{"formula": "hcp Dy", "sg": "P63/mmc", "xc": "PBEsol", "bulk modulus K [GPa]": 42, "experiment": "bulk modulus = 40.5 GPa (α, 298 K)"}
{"formula": "cubic double perovskite Ba2MgWO6", "xc": "r²SCAN+rVV10", "lattice constant a [Å]": 8.082, "experiment": "a = 8.108 Å (diffraction)"}
{"formula": "rhombohedral S", "xc": "vdW-DF2", "lattice constant a [Å]": 11.107, "unit cell dimension c [Å]": 4.477, "experiment": "a = 10.818, c = 4.28 Å (rhombohedral, S6 rings, 298 K, X-ray diffraction)"}
{"formula": "CaTe2O5", "sg": "P21/c", "xc": "B3LYP", "lattice constant a [Å]": 9.791, "b [Å]": 5.953, "unit cell dimension c [Å]": 11.118, "angle β between lattice vectors a and c [degrees]": 113.34}
{"formula": "Tl2Ba2CaCu2O8", "sg": "I4/mmm", "xc": "r²SCAN+D4", "formation energy from the elements [eV per atom]": -1.74}
{"formula": "CsSbSe2", "sg": "P21/c", "xc": "vdW-DF3-opt2", "formation energy from the elements [eV per atom]": -0.72}
{"formula": "α-Bi2O3", "xc": "LAK", "lattice constant a [Å]": 5.956, "b [Å]": 8.463, "unit cell dimension c [Å]": 7.665, "angle β between lattice vectors a and c [degrees]": 113.33, "experiment": "a = 5.849, b = 8.166, c = 7.51 Å (monoclinic alpha, P21/c setting, on the paper's own axes)"}
{"formula": "CeNiC2", "sg": "Amm2", "xc": "PBE", "Ce spin moment [μB]": 0.42, "experiment": "ordered moment = 0.25 μB (orthorhombic CeNiC2 type, for Ce, neutron diffraction)"}
{"formula": "BiVO2(SeO3)2", "sg": "P21/c", "xc": "rVV10", "lattice constant a [Å]": 6.856, "b [Å]": 7.223, "unit cell dimension c [Å]": 27.416, "angle β between lattice vectors a and c [degrees]": 90.40}
{"formula": "LiH", "sg": "Fm-3m", "xc": "vdW-DF2", "polycrystalline shear modulus G [GPa]": 38.3, "isotropic Young's modulus [GPa]": 84.0, "polycrystalline Poisson's ratio ν": 0.0952, "second-order elastic constant C11 [GPa]": 66.2, "second-order elastic constant C12 [GPa]": 18.7, "second-order elastic constant C13 [GPa]": 18.7, "experiment": "shear modulus = 36 GPa (isotropic average of measured elastic constants), Young's modulus = 77.6 GPa (powder, ultrasonic pulse-echo), Poisson's ratio = 0.089 (powder, ultrasonic pulse-echo), C11 = 67.2 GPa (298 K, adiabatic, 7Li isotope), C12 = 14.8 GPa (NaCl type, single crystal, 298 K, 7Li isotope, ultrasonic)"}
{"formula": "Ni3(BO3)2", "sg": "Pnnm", "xc": "BLYP", "remark": "of the electrons alone, at long wavelengths", "optical refractive index": 2.50, "refractive index anisotropy (Δn)": 0.141}
{"formula": "ThOTe", "sg": "P4/nmm", "case": "geometry optimized with r2SCAN", "xc": "r²SCANh", "remark": "it relaxed far from the starting structure", "calculated direct band gap [eV]": 1.59, "experiment": "optical gap = 1.45 eV (at an unstated temperature, by optical absorption, on a single crystal)"}
{"formula": "cubic ZnS", "xc": "B3LYP", "Debye temperature T_D [K]": 362, "experiment": "Debye temperature = 315 K (cubic, 300 K)"}
{"formula": "rock-salt RbH", "sg": "Fm-3m", "xc": "vdW-DF-cx", "volume [Å3/atom]": 26.6, "experiment": "volume = 27.50 Å³/atom (diffraction)"}
{"formula": "Aurivillius-phase SrBi2Nb2O9", "sg": "Cmc21", "xc": "LDA", "remark": "the highest of several in any direction", "long-wavelength LO phonon frequency ω_LO [cm^-1]": 890}
{"formula": "orthorhombic PbBr2", "xc": "r²SCAN", "volume [Å3/atom]": 31.5, "experiment": "volume = 30.32 Å³/atom (diffraction)"}
{"formula": "Ca2Ta2O7", "sg": "C2", "xc": "PBE0", "lattice constant a [Å]": 12.722, "b [Å]": 7.386, "unit cell dimension c [Å]": 42.516, "angle β between lattice vectors a and c [degrees]": 95.71}
{"formula": "ZnTe", "xc": "optB86b-vdW", "Γ-point TO mode frequency [cm^-1]": 175, "experiment": "zone-centre TO phonon = 177 cm⁻¹ (sphalerite)"}
{"formula": "spinel ZnFe2O4", "sg": "Fd-3m", "xc": "PBE", "remark": "the highest of several", "long-wavelength LO phonon frequency ω_LO [cm^-1]": 485}
{"formula": "tetragonal TlSe", "sg": "I4/mcm", "xc": "PET-OMat (a learned potential that was trained on PBE), at its own relaxed structure and not DFT's", "volume [Å3/atom]": 30.4, "experiment": "volume = 28.02 Å³/atom (diffraction)"}
{"formula": "ε-FeSi", "sg": "P213", "xc": "LDA", "polycrystalline shear modulus G [GPa]": 158, "isotropic Young's modulus [GPa]": 391, "polycrystalline Poisson's ratio ν": 0.241, "second-order elastic constant C11 [GPa]": 438, "second-order elastic constant C12 [GPa]": 158, "second-order elastic constant C13 [GPa]": 158, "experiment": "shear modulus = 116.5 GPa (ultrasonic interferometry with synchrotron X-rays), Young's modulus = 310 GPa, C11 = 316.7 GPa (single crystal, 300 K), C12 = 112.9 GPa (single crystal, 292.8 K, ultrasonic pulse-echo)"}
{"formula": "hexagonal Sc3In", "sg": "P63/mmc", "xc": "r²SCAN0", "volume [Å3/atom]": 23.1, "experiment": "volume = 23.13 Å³/atom (diffraction)"}
{"formula": "β-SrCN2", "sg": "R-3m", "case": "geometry optimized with r2SCAN", "xc": "G0W0 from r²SCAN", "calculated band-gap energy [eV]": 5.51}
{"formula": "Ce3Ga3Ge2O10S3", "sg": "P-62c", "xc": "vdW-DF2", "net magnetization [μB/atom]": 0.14}
{"formula": "LaPO4", "sg": "P21/c", "xc": "optB88-vdW", "formation energy from the elements [eV per atom]": -3.24, "experiment": "formation enthalpy = -1994 kJ/mol (powder, 298 K, oxide melt solution calorimetry)"}
{"formula": "calciotantite (CaTa4O11)", "xc": "PBE", "formation energy from the elements [eV per atom]": -2.94}
{"formula": "Ba2YInSe5", "sg": "Cmc21", "xc": "HSEsol", "calculated direct band gap [eV]": 2.02, "experiment": "band gap = 2.31 eV (powder, diffuse reflectance)"}
{"formula": "CeIr2", "sg": "Fd-3m", "xc": "PBE", "lattice constant a [Å]": 7.623, "experiment": "a = 7.581 Å (single crystal, single-crystal X-ray diffraction)"}
{"formula": "CeIn3", "sg": "Pm-3m", "xc": "PBE+D3", "lattice constant a [Å]": 4.646, "experiment": "a = 4.689 Å"}
{"formula": "B2 HfRu", "xc": "PBE", "formation energy from the elements [eV per atom]": -0.77, "experiment": "formation enthalpy = -184 kJ/mol (by calorimetry)"}
{"formula": "monoclinic GaTe", "xc": "HSE06", "lattice constant a [Å]": 18.745, "b [Å]": 4.110, "unit cell dimension c [Å]": 11.027, "angle β between lattice vectors a and c [degrees]": 109.32, "experiment": "a = 17.404, b = 4.077, c = 10.456 Å (on the paper's own axes)"}
{"formula": "CaZnOS", "sg": "P63mc", "xc": "B3LYP", "calculated direct band gap [eV]": 4.16, "experiment": "band gap = 4.27 eV (powder, diffuse reflectance)"}